Simulation summary

Cd3Se2Te (Fdd2) | HSE06 | calculated widest band gap in the vicinity of the Fermi level: 1.415 eV | calculated electronic gap between occupied and empty levels: 1.415 eV
ε-InSe, magnesium substituting for selenium (site 1 of 2), 1 out of 16 | HSE06 | calculated widest band gap in the vicinity of the Fermi level: 0.571 eV | calculated electronic gap between occupied and empty levels: 0.000 eV; vs experiment: undoped InSe (P-6m2): band gap 1.31 eV (4 K, near-band-edge photoluminescence peak)
chalcopyrite MgSiP$_{2}$, antimony substituting for silicon, 1 out of 16 | rVV10 | calculated widest band gap in the vicinity of the Fermi level: 1.361 eV | calculated electronic gap between occupied and empty levels: 0.000 eV; vs experiment: undoped MgSiP2 (chalcopyrite, I-42d): band gap 2.34 eV (UV-vis-NIR transmittance)
Al3P2Sb (I-4m2), Hg substituting for Al (next to 2 P and 2 Sb), 1 in 15 | HSE06 | calculated widest band gap in the vicinity of the Fermi level: 0.872 eV | calculated electronic gap between occupied and empty levels: 0.000 eV
ilmenite SnZnO$_{3}$, manganese substituting for tin, 1 out of 8 | r2SCAN0 | calculated widest band gap in the vicinity of the Fermi level: 4.722 eV | calculated electronic gap between occupied and empty levels: 4.722 eV | total magnetization of the cell: 3 μB | maximum site-projected spin moment: 2.850 μB; vs experiment: undoped SnZnO3 (R-3): optical gap 3.7 eV (at an unstated temperature, by optical absorption)
ZnHgCd$_{2}$S$_{4}$ (P1), neutral mercury monovacancy, 32 atoms per supercell | HSE06 (remark: doubtful: the moment doesn't fit the electron count, so bands are partly filled on this k-mesh) | calculated widest band gap in the vicinity of the Fermi level: 1.641 eV | calculated electronic gap between occupied and empty levels: 0.000 eV | total magnetization of the cell: 1.751 μB | maximum site-projected spin moment: 0.340 μB
Cr$_{5}$TlSe$_{8}$ (P-1), vanadium substituting for chromium (site 1 of 3), 1 out of 10 | HSE06 | calculated widest band gap in the vicinity of the Fermi level: 1.036 eV | calculated electronic gap between occupied and empty levels: 1.036 eV | total magnetization of the cell: 29 μB | maximum site-projected spin moment: 3.166 μB
rhombohedral NbKO$_{3}$ (R3m), magnesium substituting for niobium, Mg doping level: 14.3% | HSE06 | calculated widest band gap in the vicinity of the Fermi level: 3.069 eV | calculated electronic gap between occupied and empty levels: 0.366 eV | total magnetization of the cell: 3 μB | maximum site-projected spin moment: 0.371 μB
chalcopyrite ZnGeP2 (I-42d), Ir substituting for Ge, 1 in 8 | r2SCAN+D3(BJ)-ATM (remark: doubtful) | calculated widest band gap in the vicinity of the Fermi level: 0.328 eV; vs experiment: undoped ZnGeP2 (I-42d): band gap 2.1 eV (single crystal, 300 K)
SnCdK$_{2}$ (Cmcm) | HSE06 | calculated widest band gap in the vicinity of the Fermi level: 0.297 eV | calculated electronic gap between occupied and empty levels: 0.297 eV
Re$_{2}$SeTe$_{3}$ (P-1), neutral selenium monovacancy, 36 atoms per supercell | HSE06 | calculated widest band gap in the vicinity of the Fermi level: 0.567 eV | calculated electronic gap between occupied and empty levels: 0.567 eV
Cd$_{5}$MgSe$_{2}$Te$_{4}$ (P3m1), neutral selenium monovacancy (site 1 of 2), 36 atoms per supercell | HSE06 | calculated widest band gap in the vicinity of the Fermi level: 1.383 eV | calculated electronic gap between occupied and empty levels: 1.383 eV
HfZr$_{3}$O$_{8}$ (Pmm2), nitrogen substituting for oxygen (site 1 of 6), N doping level: 12.5% | HSE06@PBE | calculated widest band gap in the vicinity of the Fermi level: 2.549 eV | calculated electronic gap between occupied and empty levels: 2.549 eV | total magnetization of the cell: 1 μB | maximum site-projected spin moment: 0.273 μB
Cd$_{4}$SSe$_{3}$ (Amm2), neutral antisite sulfur on the selenium sublattice (site 1 of 2), 32 atoms per supercell | LDA | calculated widest band gap in the vicinity of the Fermi level: 0.335 eV | calculated electronic gap between occupied and empty levels: 0.335 eV
Ge$_{5}$Si$_{3}$ (Amm2), neutral silicon self-interstitial, 48 atoms per supercell | evGW0@r2SCAN | calculated widest band gap in the vicinity of the Fermi level: 0.499 eV | calculated electronic gap between occupied and empty levels: 0.499 eV
PtRb$_{2}$As$_{2}$ (C2/c), neutral platinum self-interstitial, 30 atoms per supercell | HSE06 | calculated widest band gap in the vicinity of the Fermi level: 1.127 eV | calculated electronic gap between occupied and empty levels: 1.127 eV
tetragonal SiS$_{2}$, nickel substituting for silicon, 1 out of 8 | HSE06 | calculated widest band gap in the vicinity of the Fermi level: 2.296 eV | calculated electronic gap between occupied and empty levels: 0.997 eV | total magnetization of the cell: 2 μB | maximum site-projected spin moment: 1.127 μB
AlGa$_{5}$N$_{4}$P$_{2}$ (P3), neutral nitrogen monovacancy (next to 1 Al and 3 Ga), 36 atoms per supercell | HSE06 (remark: doubtful: the run may have ended in a false, metastable or unconverged electronic or spin state) | calculated widest band gap in the vicinity of the Fermi level: 1.142 eV
NaAlSe2 (I-42d) | mTASK | calculated widest band gap in the vicinity of the Fermi level: 5.774 eV | calculated electronic gap between occupied and empty levels: 5.774 eV
HgCdSSe (Pm), magnesium substituting for cadmium (site 1 of 2), 1 out of 8 | GW (G₀W₀@r2SCAN) (remark: doubtful: the k-mesh, or the interpolation on it, may be too coarse) | calculated widest band gap in the vicinity of the Fermi level: 0.494 eV | calculated electronic gap between occupied and empty levels: 0.494 eV
Al$_{5}$P$_{3}$As$_{2}$ (C2) | mTASK | calculated widest band gap in the vicinity of the Fermi level: 2.714 eV | calculated electronic gap between occupied and empty levels: 2.714 eV
AsS (P2$_{1}$2$_{1}$2$_{1}$) | HSE06+D3(BJ) | calculated widest band gap in the vicinity of the Fermi level: 2.480 eV | calculated electronic gap between occupied and empty levels: 2.480 eV; vs experiment: AsS (P21/c): band gap 2.4 eV (single crystal, photoconductivity threshold)
HgMgSe$_{2}$ (P2$_{1}$/m), cadmium substituting for mercury, 1 out of 8 | r²SCAN | calculated widest band gap in the vicinity of the Fermi level: 0.946 eV | calculated electronic gap between occupied and empty levels: 0.946 eV
alpha-Cs$_{3}$Sb$_{2}$Cl$_{9}$ (P-3m1), cadmium substituting for antimony, Cd doping level: 16.7% | HSE06 (remark: doubtful: the k-mesh, or the interpolation on it, may be too coarse) | calculated widest band gap in the vicinity of the Fermi level: 3.120 eV; vs experiment: undoped Cs3Sb2Cl9 (P-3m1): optical gap 3.09 eV (powder)